Simulation summary

Task: estimate the DFT-PBEsol result for an Yᵢ[0] center in β-Y₂Si₂O₇ (C2/m, No. 12) (simulation box of 33 atoms).
Answer: total spin moment ms of the cell 0.995 μ_B and largest atomic spin magnetic moment 0.193 μ_B

Q: What does r2SCAN+rVV10 give for a 2D form of 3R-WS₂ (2-layer)?
A: The calculated direct gap Eg,dir is 1.970 eV.
In the lab, bulk WS2 (3R, R3m) shows a smallest direct gap of 2.06 eV (77 K, A exciton transition energy, exciton binding not added).

Q: What does PET-OMAD-S (machine-learned potential) give for the (11-20) surface of CuPt-ordered Ga2PAs (R3m) (7.8 Å film)?
A: The specific surface energy is 0.7 J m⁻².

Q: What does DFT-PBE give for Li₁₈Si₅Ge₃ (P3m1, No. 156)?
A: The calculated E_gap is 0.0 eV.

Task: estimate the DFT-PBE result for bcc Fe (Im3̄m, No. 229).
Answer: near-Fermi-level density of states (DOS, window half-width ≈ 0.2 eV) 0.944 states/eV per atom, mean Fermi velocity ⟨vF⟩ 4.140 10⁵ m/s, near-EF spin polarization 45.66 % and largest atomic spin magnetic moment 2.115 μ_B
As measured, Fe (Im-3m) has an ordered moment of 2.2 μB (for Fe, by neutron scattering).

Task: estimate the DFT-PBE result for InGaNAs (Pmm2).
Answer: near-Fermi-level density of states (DOS, window half-width ≈ 0.4 eV) 0.248 states/eV per atom

Task: estimate the DFT-PBE result for the (001) face of ε-FeSi (6.6 Å slab) (remark: doubtful: it includes the strain energy of another functional's geometry).
Answer: specific surface energy 2.4 J m⁻²

Task: estimate the SevenNet-0 (machine-learned potential) result for hexagonal InGaO3 (P63/mmc).
Answer: ΔHf -1.8 eV atom⁻¹

Q: What does MACE-MPA-0 (machine-learned potential) give for a B_{N} center in epsilon-TaN (P6̄2m, No. 189) (1 out of 18)?
A: The substitution energy is 2.2 eV.

Q: What does PBEsol+U give for the (010) surface of Li2TiO3 (Immm) (7.9 Å film)?
A: The calculated direct gap Eg,dir is 3.493 eV.

Q: What does DFT-PBEsol give for a film with its surfaces parallel to the (110) planes of PdCo₂ (slab thickness ca. 7 Å, Miller indices {100} in the underlying cubic lattice, Cu substitution at the outermost Pd positions)?
A: The electron work function is 4.8 eV.

Task: estimate the DFT-PBEsol result for BiPd₂SrP (I4mm, No. 107).
Answer: lowest zone-center optical phonon frequency (negative if imaginary) -46.20 cm^-1

Q: What does DFT-PBEsol give for AlInGa2SbAs3 (Pm)?
A: The ΔHf is -0.2 eV atom⁻¹.

Task: estimate the DFT-r2SCAN result for a N_{S} center in PaSO (F4̄3m, No. 216) (1 out of 8).
Answer: near-Fermi-level density of states (DOS, window half-width ≈ 0.4 eV) 1.310 states/eV per atom

Task: estimate the MACE-MPA-0 (machine-learned potential) result for the (001) face of rock-salt NiH (9.3 Å slab).
Answer: specific surface energy 2.5 J m⁻²

Q: What does DFT-PBE give for a film with its surfaces parallel to the (112̄0) planes of AgAu (slab thickness ca. 9 Å, Miller indices {110} in the underlying cubic lattice, Hg substitution at the outermost Ag positions)?
A: The electron work function is 4.5 eV.